Computed values

crystal	space group	system	expt.	method	remark	result
cobalt	Fm-3m, no. 225	-	Co (cubic close-packed (fcc), nanocrystalline, Fm-3m): ordered moment 1.8 μB (film, 21.6 nm, for Co, 300 K, SQUID magnetometry)	DFT-LDA	-	near-Fermi-level density of states (DOS, window half-width ≈ 0.4 eV) 1.302 states/eV per atom; spin polarisation in the vicinity of the Fermi level -45.27 %; largest local magnetic moment (spin contribution) 1.582 μ_B
ordered InSbSe1.5Te1.5	P1, no. 1	S_Te (site 3 of 3), 1/9 substitution	-	HSE06+D3(BJ)	doubtful: the cells may differ in a second way, such as a distortion that only some of them made, so their differences needn't come from the stated change	near-Fermi-level density of states (DOS, window half-width ≈ 0.4 eV) 0.062 states/eV per atom
TiTaAlC	P-6m2, no. 187	Ta_Al^0 (next to 6 Al and 6 Ta), calculated in a cell of 32 atoms	-	SG4	-	near-Fermi-level density of states (DOS, window half-width ≈ 0.4 eV) 0.416 states/eV per atom
TaMoS2Se2	-	I_S (next to 2 Mo and 1 Ta) in a sheet, 1/12 substitution	-	TASK	-	near-Fermi-level density of states (DOS, window half-width ≈ 0.4 eV) 0.343 states/eV per atom
hexagonal Ni3In	-	-	-	BEEF-vdW	-	near-Fermi-level density of states (DOS, window half-width ≈ 0.4 eV) 1.129 states/eV per atom; spin polarisation in the vicinity of the Fermi level -19.68 %; largest local magnetic moment (spin contribution) 0.166 μ_B
TaPt3Se8	P-3m1, no. 164	Vac_Se^0 (site 2 of 4), calculated in a cell of 36 atoms	-	HSE06+D3(BJ)	-	near-Fermi-level density of states (DOS, window half-width ≈ 0.4 eV) 0.243 states/eV per atom
TaNb2N3	Imm2	-	-	HSE06 hybrid DFT	-	near-Fermi-level density of states (DOS, window half-width ≈ 0.4 eV) 0.036 states/eV per atom
Y2Ir3CoGa4	P-4m2	neutral Ga vacancy (site 3 of 3), 30-atom cell	-	HSE06 hybrid DFT	-	near-Fermi-level density of states (DOS, window half-width ≈ 0.4 eV) 0.369 states/eV per atom
Sr3Cu2Ge3	Cmcm	neutral Ge interstitial, 32-atom cell	-	optB88-vdW	-	near-Fermi-level density of states (DOS, window half-width ≈ 0.4 eV) 0.494 states/eV per atom
Sr2Au3Sn4Ge	C222, no. 21	Ag_Au (5-fold site), 1/9 substitution	-	HISS	-	near-Fermi-level density of states (DOS, window half-width ≈ 0.4 eV) 0.271 states/eV per atom
La3HfBi5	P6_3/mcm, no. 193	-	-	r2SCAN+SOC	-	near-Fermi-level density of states (DOS, window half-width ≈ 0.4 eV) 0.301 states/eV per atom
Co3Pd5Ni2	P3m1, no. 156	Rh_Co (site 2 of 3), dopant: Rh, 16.7%	-	r2SCAN meta-GGA	-	near-Fermi-level density of states (DOS, window half-width ≈ 0.4 eV) 1.075 states/eV per atom; spin polarisation in the vicinity of the Fermi level -61.19 %; net spin magnetisation per cell 17.34 μ_B; largest local magnetic moment (spin contribution) 2.226 μ_B
Ca2Au2AsSb	P3m1	neutral Ca vacancy (site 1 of 2), 24-atom cell	-	DFT (PBEsol)	-	near-Fermi-level density of states (DOS, window half-width ≈ 0.4 eV) 0.235 states/eV per atom
Lu12AsPS8	Amm2	-	-	r2SCAN+rVV10	-	near-Fermi-level density of states (DOS, window half-width ≈ 0.4 eV) 0.469 states/eV per atom
Ti2TaGe2	P4/mbm, no. 127	-	-	HSE06 hybrid DFT	-	near-Fermi-level density of states (DOS, window half-width ≈ 0.4 eV) 0.350 states/eV per atom; shear modulus (VRH average) 100.7 GPa; polycrystalline Young's modulus (Hill) 252.1 GPa; elastic modulus C11 330.0 GPa; elastic modulus C12 116.8 GPa; elastic modulus C13 111.8 GPa
L12 Pt3Ag	-	-	-	DFT (PBEsol)	-	near-Fermi-level density of states (DOS, window half-width ≈ 0.4 eV) 0.873 states/eV per atom
Ba2PdO3	Immm, no. 71	-	-	DFT-LDA	-	near-Fermi-level density of states (DOS, window half-width ≈ 0.4 eV) 0.254 states/eV per atom
Hf3Ta2NbC6	P-1, no. 2	Vac_Hf^0 (site 1 of 2), calculated in a cell of 24 atoms	-	HSE06 hybrid DFT	-	near-Fermi-level density of states (DOS, window half-width ≈ 0.4 eV) 0.156 states/eV per atom
ZrCoSi	Pnma	-	-	r2SCAN meta-GGA	-	near-Fermi-level density of states (DOS, window half-width ≈ 0.4 eV) 0.654 states/eV per atom
Ca2RuIrSn4	Amm2	Ag substituting for Ir, 1 in 4	-	HSE06 hybrid DFT	-	near-Fermi-level density of states (DOS, window half-width ≈ 0.4 eV) 0.353 states/eV per atom
Zr8Ni	I4/mmm, no. 139	-	-	r2SCAN+rVV10	-	near-Fermi-level density of states (DOS, window half-width ≈ 0.4 eV) 1.386 states/eV per atom
ordered PtNiGe1.25Si0.75	Cm, no. 8	Co_Ni (next to 3 Ge and 3 Si), 1/8 substitution	-	DFT (PBEsol)	-	near-Fermi-level density of states (DOS, window half-width ≈ 0.4 eV) 0.316 states/eV per atom
PtPd3Se8	C2/m, no. 12	-	-	r2SCAN+D3(BJ)	-	near-Fermi-level density of states (DOS, window half-width ≈ 0.4 eV) 0.348 states/eV per atom
Y2InP	R-3m, no. 166	Vac_P^0, calculated in a cell of 28 atoms	-	DFT (PBEsol)	-	near-Fermi-level density of states (DOS, window half-width ≈ 0.4 eV) 0.575 states/eV per atom